Calculated properties

Crystal; Symmetry; Case; experimental value; Functional; Remark; V/N [Å³/atom]
VGaS₄; Pnc2; -; -; r2SCAN; -; 18
Al₃Ru₂; I4/mmm; ε_[100] = +1.5%, uniaxial; -; r²SCAN-L; -; 14
C₂₈H₃₂CdO₉; C2; -; volume = 9.73 Å³/atom (295 K, diffraction); MACE-MPA-0+D3(BJ) (machine-learned potential); -; 10
Ga₄ScYLa₂; P4/mmm; -; -; r2SCAN; -; 24
Ni2CrS4; I-42m; -; -; rev-vdW-DF2; -; 18
Ga5H9; I4mm; at 0.5 GPa; -; rev-vdW-DF2; -; 15
Sc5Ag4Tl; P4/mmm; -; -; r²SCAN+SOC; -; 20
Sb₅BP₆; C2/m; -; -; r2SCAN; -; 23
Zn₂Au₂Pb₃P₄; P3̄m1; -; -; LDA; -; 21
Ni₄Pd₃Co; I4/mmm; -; -; rVV10; -; 13
Zr3TaSe8; R-3m; -; -; r²SCAN+rVV10; -; 25
PtTi₂S₆; C2/m; at p = 6 GPa; -; rVV10; -; 18
NiPdScLi; F4̄3m; -; -; PBEsol; -; 14
BiBa₄O₆; R3̄c; under biaxial strain of -2.4% in the (101̄0) plane; -; r2SCAN; -; 19
BiZnTi; I4/mmm; -; -; r²SCAN-L; -; 21
CuMo; Pm3̄m; -; -; PET-OMAD-S (machine-learned potential); -; 13
Au₅Mo₃; Cmmm; -; -; r2SCAN; -; 17
Ni₃Co₃Ge₂Si₄; Pm; at p = 8 GPa; -; PBEsol; -; 11
TeAs₂; P3̄m1; ε_[11̄00] = -0.75%, uniaxial; -; r²SCAN+D3(BJ); -; 25
CO₂; P4₂/mnm; -; CO2 (Pa-3): volume = 14.82 Å³/atom (150 K, diffraction); HSE06+D3; doubtful: two programs disagree under rVV10; 15
NiKSbBr₂Cl₄; C2; -; -; PBEsol; -; 29
CuLi₄Br₅; R3m; -; -; r2SCAN; -; 24
Cu₂Cd₃O₅; Immm; -; -; r2SCAN; -; 12
Ti5Mg3; Cmmm; -; -; r2SCAN; -; 18